DFT results

Calculations on zinc-blende cadmium selenide (#216) with GGA-PBEsol yield a K0 of 52 GPa. In experiments on CdSe (P63mc), the bulk modulus is 53 GPa. Calculations on Tc (Fm-3m) with GGA-PBEsol yield a K0 of 324 GPa. When Tc (hcp, P63/mmc) is measured, the bulk modulus is 281 GPa (polycrystal, 298 K). Calculations on AgMo3 (#223) with MACE-MPA-0 (machine-learned potential) yield a K0 of 270 GPa. Calculations on rock-salt SrO (Fm-3m) with PET-OMAD-S (machine-learned potential) yield a K0 of 88 GPa. Experimentally, it has a bulk modulus of 89.28 GPa (298 K, isothermal). Calculations on zinc-blende beryllium selenide (under 4 GPa pressure) with PET-OMAD-S (machine-learned potential) yield a K0 of 92 GPa. As measured, BeSe (F-43m) at ambient pressure has a bulk modulus of 92.2 GPa. With PET-OMAD-S (machine-learned potential), we obtain for rock-salt RbBr (Fm-3m) (at 4.5 GPa) a K0 of 35 GPa. In experiments on RbBr (Fm-3m) at ambient pressure, the bulk modulus is 13.8 GPa. With PET-OMAD-S (machine-learned potential), we obtain for ordered Sr0.75Ca0.25Te (#221) a K0 of 35 GPa. With SCAN, we obtain for Ca4TeS3 (Pm-3m) a K0 of 53 GPa. With GGA-PBEsol, we obtain for Al2InP2As (#119) a K0 of 75 GPa. With GGA-PBEsol, we obtain for orthorhombic barium chloride (#62) a K0 of 33 GPa. In experiments on it, the bulk modulus is 47.2 GPa. With PET-OMat-S (machine-learned potential), we obtain for TiSi3C4 (#115) a K0 of 189 GPa. Calculations on aluminum hydride (AlH3) (#167) with GGA-PBEsol yield a K0 of 37 GPa. Experiment gives it a bulk modulus of 47.9 GPa (298 K, DAC XRD compression). With MACE-MPA-0+D3(BJ) (machine-learned potential), we obtain for β-sodium azide a K0 of 34 GPa. As measured, NaN3 (C2/m) has a bulk modulus of 17.56 GPa (equation of state). With GGA-PBEsol, we obtain for V3W (Fm-3m) a K0 of 228 GPa. Calculations on tetragonal chromium monoboride with GGA-PBEsol yield a K0 of 322 GPa. Measurements on CrB (Cmcm) find a bulk modulus of 269 GPa (powder, X-ray diffraction under hydrostatic compression). With GGA-PBEsol, we obtain for zinc telluride (ZnTe) (#216) (under 1 GPa pressure) a K0 of 57 GPa. Experiment gives ZnTe (cubic ZnS type, F-43m) at ambient pressure a bulk modulus of 51 GPa (mean cation polyhedral modulus, equals crystal's by symmetry).